First-principles data

With DFT-PBEsol, we obtain for the (010) facet of Cu₂MgSiSe₃Te in Cm (16.3 Å film) a surface energy of 0.53 J/m2. Calculations on Co substituting for Pd in LaPdCuSn2 in Cmme (1 in 6) with hybrid DFT (HSE06) yield a substitution energy of 1.93 eV. Calculations on PtHf₃Se₈ in C2/m with r2SCAN+D3(BJ) yield a lattice constant a of 13.98 Å, a lattice constant b of 3.742 Å and a lattice constant c of 12.62 Å. With DFT (r2SCAN), we obtain for Ir₃Mo in P6₃/mmc a volume of 14.4 Å³/atom. Experiment gives it a volume of 14.29 Å³/atom (diffraction). Calculations on Ni₄TiMg₃ in P4/mmm with DFT-PBEsol yield a volume of 13.7 Å³/atom. Calculations on a neutral Pt vacancy (site 3 of 3) in Sr2Pt4Al3Si in C222 (30-atom cell, from the pure elements) with DFT (r2SCAN) (remark: doubtful: it includes the strain energy of another functional's geometry) yield a formation energy of 3.30 eV. Calculations on Hf at the Lu position (HfLu) in AlAuLu in P31m (1 in 9) with DFT (LDA) (remark: doubtful: it includes the strain energy of another functional's geometry) yield a substitution energy of 0.65 eV. With DD-PBE0, we obtain for In at the Al position (InAl) in AlAgO₂ in Pna2₁ (1 in 8) a theoretical widest gap near the Fermi level of 2.944 eV and a theoretical gap between filled and empty levels of 2.944 eV. As measured, AlAgO2 (Pna21) has an optical gap of 2.95 eV (at an unstated temperature, on a powder). With DFT (r2SCAN), we obtain for FeNbF6 in Fm-3m a density of states within about 0.4 eV of the Fermi level of 0.568 states/eV per atom, a spin polarisation near the Fermi level of -100 % and a largest spin moment on one atom of 3.696 μB. With DFT-PBEsol, we obtain for a neutral Sc antisite on the K site (ScK) (site 1 of 2) in ScK₃Cl₆ in R-3 (30-atom cell) a mean outward shift of the defect site's first shell of neighbours of -0.438 Å and a largest shift of a host atom of 0.526 Å. With DFT-PBEsol, we obtain for a neutral vanadium antisite on the Pd site (site 4 of 5) in AlPd₁₄V in P4/mmm (32-atom cell) a density of states within about 0.4 eV of the Fermi level of 1.033 states/eV per atom, a spin polarisation near the Fermi level of 1.44 %, a net spin moment of the cell of 0.453 μB and a largest spin moment on one atom of 0.576 μB. With BEEF-vdW, we obtain for the (101) facet of ZnAcAsO in P4/nmm (3.8 Å film) a theoretical smallest direct gap of 1.194 eV. With HISS, we obtain for the (10-10) facet of Al₃Pd₂IrY₃ in P-62m (18.1 Å film) a density of states within about 0.2 eV of the Fermi level of 0.468 states/eV per atom. Calculations on Ga₅NP₄ in Imm2 with DFT-PBEsol yield a formation energy of -0.35 eV/atom. With DFT (r2SCAN), we obtain for the (010) facet of AgLaBaS₃ in P2₁/m (4.2 Å film) an electron affinity of 1.77 eV. Calculations on a slab cut parallel to the (010) plane of AlNiCa (about 8 Å thick (on the ordered crystal's own axes), with Co for the outermost Ni) with DFT-PBEsol yield a mean distance to the nearest neighbour of 2.535 Å, a height between the outermost atoms of 6.477 Å and a distance from a replaced site to the nearest atom of the rest of the film of 2.308 Å. Calculations on RhBaSbO₆ in P312 with TPSSh yield a theoretical widest gap near the Fermi level of 1.633 eV, a theoretical gap between filled and empty levels of 0.966 eV and a largest spin moment on one atom of 1.077 μB. Calculations on a neutral Ta interstitial in Cs2TaF2Br4 in C2/m (36-atom cell) with vdW-DF2 yield a density of states within about 0.4 eV of the Fermi level of 0.304 states/eV per atom. Calculations on Ni substituting for Zn (5-fold site) in Sr2Au4AgZn3 in C222 (1 in 9) with DFT (r2SCAN) yield a lattice constant a of 6.390 Å, a lattice constant b of 6.397 Å, a lattice constant c of 10.54 Å, a mean distance from the doped site to its 5 nearest neighbours of 2.555 Å and a change in volume per atom of -1.218 %. With r2SCAN+SOC, we obtain for the (10-10) facet of Al₆Zn₃La₂ in P-62m (6.7 Å film) a density of states within about 0.2 eV of the Fermi level of 0.601 states/eV per atom. Calculations on the (110) facet of Ni₂Ti₂GeSi in Pmc2₁ (9.7 Å film) with DFT-PBEsol yield a density of states within about 0.2 eV of the Fermi level of 0.861 states/eV per atom. Calculations on Si at the Te position (SiTe) in stannite-type ZnCu₂GeTe₄ (1 in 16) with r2SCAN+rVV10 yield a theoretical gap between filled and empty levels of 0.000 eV. Calculations on PdPt₁₄Mn in P4/mmm with PBEsol+DMFT yield a largest lasting moment of a d shell in the paramagnet of 3.619 μB and a largest instantaneous moment of a d shell of 3.740 μB. Calculations on the (100) facet of Ta₅Ti₂ in I4/mmm (6.5 Å film) with EAM (force field) yield a surface energy of 2.09 J/m2.